Compound; Space group; Case; experiment; Method; Remark; Result
Ge4SSe3; Pm; -; -; DFT (LDA); -; effective mass of electrons 0.23 m_e
MoSe₂ (molybdenum diselenide); -; 2D slab, bilayer, one layer rotated by 180°, Se at the hollow site; -; rev-vdW-DF2; -; "unit-cell parameter a 3.303 Å; mean nearest-neighbour (NN) spacing 2.539 Å; vertical height h between the lowest and highest atoms 9.946 Å; center-to-center interlayer distance 6.594 Å"
Cu2InGaO4; P-3m1; 1 + 1 superlattice; -; DFT-PBE; -; atomic volume 12.9 A^3/atom
Y2TlInO2Se2; Pmm2; 2 + 2 superlattice; -; PBE0@PBE; -; calculated bandgap 1.46 eV
BiSbTe3; -; sheet, two layers, parallel, Te over Te; -; DFT-HSE06; -; calculated bandgap 0.97 eV
Sn4S2SeTe; Pm; -; -; WC; doubtful: the gap is so narrow that the bands may be inverted; effective mass of electrons 0.19 m_e
TaZrNbN₃; P3m1; -; -; DFT-PBE; -; calculated bandgap 0.00 eV
MgSiS₃; -; 2D slab, 2L, θ = 0°, S aligned over a deeper S atom; -; rev-vdW-DF2; -; "unit-cell parameter a 3.452 Å; mean nearest-neighbour (NN) spacing 2.375 Å; vertical height h between the lowest and highest atoms 14.93 Å; center-to-center interlayer distance 8.910 Å"
Ag (silver); C2/m; -; Ag (Fm-3m): volume 17.05 Å³/atom (293 K, diffraction); PET-OMAD-S (machine-learned potential); -; atomic volume 16.6 A^3/atom
Heusler Co2MnSb; Fm-3m; -; -; DFT-PBEsol; -; "mean density of states in a window of roughly ±0.4 eV centred on EF 0.485 states/eV per atom; near-EF spin polarization 2.86 %; largest single-site spin moment (m_max) 3.423 μB"
LaYRh₂As₂; Imm2; m/n superlattice, m = 1, n = 1; -; DFT-PBEsol; -; atomic volume 20.4 A^3/atom
InAlGaN₃; Pmm2; m/n superlattice, m = 1, n = 1; -; DFT-PBEsol; -; atomic volume 12.5 A^3/atom
TaWCN; P3m1; m/n superlattice, m = 3, n = 3; -; DFT (LDA); -; mean density of states in a window of roughly ±0.4 eV centred on EF 0.407 states/eV per atom
In₂SeS; -; 2D slab; -; PET-MAD-S 1.6+D3(BJ) (machine-learned potential); -; ΔHf -0.65 eV atom⁻¹
TaSnS₂; P6₃/mmc; -; -; RPBE; doubtful: it includes the strain energy of another functional's geometry; ΔHf -0.73 eV atom⁻¹
K₄Ag₂AsP; Amm2; m/n superlattice, m = 1, n = 1; -; PET-OMAD-S (machine-learned potential); -; "G_VRH 12.70 GPa; VRH-averaged elastic modulus E 31.94 GPa; Γ-point frequency of the computational cell's topmost phonon branch 292.2 cm-1; ν_VRH 0.257; aggregate compressional wave velocity VP 3.317 km/s; shear sound speed (polycrystalline) 1.896 km/s"